First-principles data

kyanite-type Al2GeO5, Ge interstitial (Ge_i), in the growth limit that most favours this defect by r²SCAN with HSE06 band edges (remark: further charges may be stable) -> E_form (E_F at midgap) 4.31 eV
NbBiO4 [Pnna], neutral Bi vacancy (V_Bi), Bi-rich by r²SCAN -> formation energy E_f 6.8 eV
CrNbF6 [I4/mmm] by r²SCAN+U -> cell volume per atom 17 Å³/atom [experiment: volume 16.22 Å³/atom (293 K, diffraction)]
Ba2GeS4 [Pnma], S vacancy, site 4c at 0.19 0.25 0.41 by r²SCAN+rVV10 with HSE06 band edges (remark: further charges may be stable; The perfect crystal gains by a distortion that a defect or a carrier set off in another calculation, so it is probably unstable at 0 K, and these numbers are for the undistorted form; From another starting structure this defect rearranged the whole cell, so a lower form exists, its energies are upper limits, and its levels may be wrong) -> zero-phonon line energy E_ZPL for capture of an electron by the defect with charge +1 2.11 eV, E_rel (e⁻ capture at q = +1) 1.01 eV, mean energy of the phonons coupled to electron capture by a center of charge +1 29 meV, Huang–Rhys factor (lower bound) for electron capture in the +1 charge state 34.4, classical barrier for nonradiative electron capture in the +1 charge state 0.30 eV, peak emission energy E_em for electron capture at charge +1 (if radiative) 1.10 eV
CdMgSi2As4 [I-4], substitutional P on the Si site (P_Si), 2d (0, 0.5, 0.75), growth limit minimizing the defect's ΔH_f by r²SCAN with HSE06 band edges (remark: further charges may be stable) -> E_form (E_F at midgap) 1.21 eV
Ga2SbAs [I-42d], antisite Sb on the Ga sublattice (Sb_Ga), in the growth limit that most favours this defect by r²SCAN+rVV10 with HSE06 band edges -> E_form (E_F at midgap) 1.82 eV
VMn3Se8 [R-3m] by r²SCAN+rVV10 -> monolayer WF 5.43 eV, M_tot (monolayer) 10.06 μB per formula unit, vertical distance between the top and bottom atoms of a layer 2.89 Å, single-layer strain on separation from the parent crystal -0.4 %, center-to-center distance between adjacent layers in the bulk 6.00 Å, nearest atom-pair distance across the interlayer gap 3.72 Å
YRh3C [Pm-3m], (110) surface, ending in 2 Rh over YRhC by r²SCAN -> WF 4.0 eV
GaInCu2Te4 [I-42m], Cu interstitial migration, ion charge: 1, path: the easiest by HSE06 on a learned potential's paths -> migration barrier 0.23 eV
CaZnFeAs2O10 [P-1], (1 1 2) surface plane, outermost layer half a layer of Ca, subsurface O, from the bulk band edges by HSE -> E_vac − E_CBM 6.8 eV
pseudobrookite TiFe2O5, (1 1 0) surface plane, outermost layer 2 O, subsurface O by r²SCAN+U -> lowest empty surface level below the bottom of the conduction band 0.21 eV, direction-averaged surface stress (tensile positive) 1.9 N/m
CaP [P-62m], (10-10) surface plane, outermost layer Ca, subsurface 2 P, Ca and Ca2P2, from the bulk band edges by r²SCAN -> ionisation energy 3.2 eV